Bi2 Ca1 Mg2 [P-3m1, #164], under biaxial strain of +0.5% in the (0001) plane; DFT-PBEsol; hole effective mass m_h* harmonically averaged over directions: 0.085 m_0; strain energy per atom: 0.360 meV atom⁻¹; mean in-plane normal stress in the tension-positive convention: 0.414 GPa; vs measured: unstrained Bi2 Ca1 Mg2 (P-3m1): hole mass = 0.46 m_e (single crystal, density-of-states mass from room-temperature Seebeck and Hall data)
Ca2 Cr1 O6 Ti1 [P4/mmm, #123]; DFT-PBE; DOS near E_F (about ±0.2 eV): 0.304 states/eV per atom; spin polarization around the Fermi energy: 99.97 %; largest atomic spin magnetic moment: 1.566 μB
Al3AsBi2 [P3m1]; PBEsol+D3(BJ); formation energy per atom: 0.06 eV/atom
N6 Nb4 Ti1 Zr1 [C2, #5]; DFT-PBEsol; cell volume per atom: 10.5 Å³/atom
ordered In0.5Sc0.5N [P-4m2, #115], (001)-plane biaxial strain: +1%, cell clamped out of plane; PBE0; computed band-gap energy: 3.00 eV
Sn2PbSi5 [Cmm2], +2% biaxial strain in the (001) plane; DFT-PBEsol; cell volume per atom: 25.9 Å³/atom
HfTi2N3 [P21/m]; PBE+SOC; formation energy per atom: -1.67 eV/atom
TaW7 [C2/m], -1.5% biaxial strain in the (001) plane; EAM (force field); cell volume per atom: 15.8 Å³/atom
BaZrPCl [R3m]; DFT-PBEsol; cell volume per atom: 24.4 Å³/atom
C2 Si1 Ti1 [P3m1, #156], (0001)-plane biaxial strain: +2.4%, cell clamped out of plane; DFT-HSE06; computed band-gap energy: 1.76 eV
SnSe2, sheet, +6% biaxial strain in its plane; DFT-HSE06; computed band-gap energy: 1.68 eV
Ba1 Fe2 S4 [P6_322, #182], -1% uniaxial strain parallel to [11-20]; PET-OMat-S (machine-learned potential); cell volume per atom: 24.3 Å³/atom
C1 O6 Si2 [C2, #5]; MACE-MPA-0 (machine-learned potential); lowest optical-branch frequency at the BZ center (negative for an imaginary mode): 132.5 1/cm
GaAlPSb [R3m]; MACE-MPA-0 (machine-learned potential); C44: 27.20 GPa
Bi2 Sb4 Se6 Te3, nanosheet; PBE+D3(BJ); electron affinity (EA): 4.81 eV
Ge2 O8 Pb1 Si1 [C2, #5]; DFT-PBE; average Pb-site bond length (4 nearest neighbors): 2.102 Å
Ag4 In1 Sn1 [R3, #146], under 8 GPa pressure; DFT-r2SCAN; DOS near E_F (about ±0.2 eV): 0.250 states/eV per atom
zinc-blende GaN [F-43m]; rVV10; compression modulus: 164 GPa; vs measured: GaN (hexagonal, P63mc): bulk modulus = 188 GPa
NiAl [Amm2], started as Pm; DFT-r2SCAN (remark: doubtful: it includes the strain energy of another functional's geometry); total energy with respect to the Amm2 structure: 0.31 meV atom⁻¹
ordered CuCl0.5I0.5 [P4mm, #99]; PBE+D3(BJ); C13: 18.42 GPa; C33: 24.07 GPa; C44: 12.88 GPa; Voigt-Reuss-Hill Poisson ratio ν_VRH: 0.318
Ag6AlAs [Pmm2]; DFT (LDA); DOS near E_F (about ±0.2 eV): 0.251 states/eV per atom
HfZrO4 [Pc]; SevenNet-l3i5 (machine-learned potential); formation energy per atom: -3.42 eV/atom
Ag1 Al2 Cu1 S4 [I-4, #82]; PET-MAD-S 1.6 (machine-learned potential) (remark: without LO-TO splitting); top zone-centre optical mode: 435 1/cm
LiAsO2 [P4mm]; PBE+D3(BJ); formation energy per atom: -1.38 eV/atom